Computed values

trigonal Zn$_{2}$MgO$_{3}$ (space group P3m1), +4.5% biaxial strain in the (0001) plane, other dimensions held; CAM-B3LYP; calculated direct band gap: 5.814 eV [measured: Zn2MgO3 (alloy, P63mc): band gap = 3.99 eV (film, optical transmission)]
TiSi3C4 (space group Pmm2), -0.5% biaxial strain in the (001) plane; DFT (r2SCAN); calculated direct band gap: 1.761 eV